Simulation summary

According to PET-OMat-S (machine-learned potential), cubic BaTiO3 (Pm-3m) has an atomic volume of 13.1 Å³ per atom. When BaTiO3 (Pm-3m) is measured, the volume is 12.89 Å³/atom (diffraction).

According to rev-vdW-DF2, LiInO$_{2}$ (No. 123) (P = 15 GPa) has an atomic volume of 9.5 Å³ per atom.

At the DFT-PBE level, YAlN$_{2}$ (No. 123) (P = 3 GPa) shows an atomic volume of 12.0 Å³ per atom.

At the GFN1-xTB (tight binding) level, NiSi$_{2}$ (No. 225) (uniaxial strain ∥ [001]: -1.6%) shows an atomic volume of 15.0 Å³ per atom. As measured, unstrained NiSi2 (Fm-3m) has a volume of 13.17 Å³/atom (diffraction).

According to DFT-PBEsol, Cs2NaAlCl6 (Fm-3m) has an atomic volume of 26.5 Å³ per atom.

At the DFT-PBEsol level, InSb-I shows an atomic volume of 34.7 Å³ per atom. Experiment gives InSb (F-43m) a volume of 33.85 Å³/atom (diffraction).

According to DFT-PBEsol, Hf$_{3}$SiO$_{8}$ (No. 148) has an atomic volume of 10.2 Å³ per atom.

According to PBE+D3(BJ), HfZrSnTe6 (P3m1) has an atomic volume of 29.4 Å³ per atom.

At the SCAN level, CoSb$_{3}$ skutterudite shows an atomic volume of 22.8 Å³ per atom. When it is measured, the volume is 23.05 Å³/atom (diffraction).

According to DFT-PBE, Mn$_{2}$Au$_{3}$Ni$_{3}$ (No. 115) has an atomic volume of 14.3 Å³ per atom.

According to DFT-PBEsol, SbTe$_{4}$ (No. 124) (+0.8% (001) biaxial strain) has an atomic volume of 31.0 Å³ per atom.

According to DFT-PBEsol, CdAs$_{2}$O$_{6}$ (No. 162) has an atomic volume of 11.2 Å³ per atom. As measured, CdAs2O6 (P-31m) has a volume of 10.91 Å³/atom (293 K, diffraction).